DFT results

At the GGA-PBE level, tetragonal ordered Hf0.5Ti0.5N [P4/mmm] shows a volume of 10.8 Å³/atom. At the SevenNet-0 (machine-learned potential) level, orthorhombic FeMoNi2P2 [Amm2] shows a lowest optical phonon at the zone centre (negative if imaginary) of -88.32 cm⁻¹. At the PBE+D3 level, In2GaAl3N6 [Cm] (+0.75% biaxial strain in the (001) plane) (remark: doubtful) shows a hole mass (harmonic mean over directions) of 0.579 m_e. At the HSE06@PBE level, orthorhombic niobium pentoxide [Pmm2] shows a theoretical band gap of 3.32 eV. In experiments on Nb2O5 (amorphous), the band gap is 3.4 eV. At the r2SCAN0 level, trigonal AsIn3PSb [P3m1] shows a theoretical band gap of 0.82 eV. According to GGA-PBEsol, a sheet of MoReSe4 has a work function of 4.37 eV. At the GGA-PBE level, Ga3B2As4Sb [R3m] shows a volume of 20.8 Å³/atom. At the GW (G0W0 from PBE) level, trigonal Al3As2Sb [P3m1] (-4.5% (11-20) biaxial strain, out-of-plane dimension fixed) shows a theoretical band gap of 0.83 eV. According to GGA-PBE, L21 Cu2NiSn has a density of states within about 0.2 eV of the Fermi level of 0.447 states/eV per atom and a mean Fermi velocity of 7.242 10⁵ m/s. At the vdW-DF-C09 level, MoSeTe [Pm] (+0.8% biaxial strain in the (001) plane) shows an electron effective mass of 0.87 m_e. At the GFN1-xTB (tight binding) level, trigonal MoS3Se5W3 [P3m1] ((0001)-plane biaxial strain: -3.6%) shows a theoretical band gap of 0.39 eV. According to GGA-PBEsol, Rh2O3(II)-type gallium oxide has a shear modulus (Hill average) of 100.8 GPa and a Young's modulus (Hill average) of 262.5 GPa. In the lab, Ga2O3 (β, C2/m) shows a shear modulus of 88 GPa (single crystal) and a Young's modulus of 228 GPa (298 K, Voigt average of measured single-crystal stiffnesses). At the GGA-PBE level, monoclinic HfO8SiSn2 [C2] shows a volume of 20.9 Å³/atom. According to rev-vdW-DF2, rock-salt PbSe [Fm-3m] (+1% uniaxial strain along [110]) has a volume of 29.5 Å³/atom. Experimentally, unstrained PbSe (Fm-3m) has a volume of 28.67 Å³/atom (298 K, diffraction). At the PBEsol+D3(BJ) level, matlockite-type BaFI [P4/nmm] shows an electron effective mass of 0.45 m_e. According to RPBE, tetragonal CN2Nb2Zr [I4/mmm] (lattice parameters set to Hf2ZrCN2 values) has a density of states within about 0.2 eV of the Fermi level of 0.416 states/eV per atom.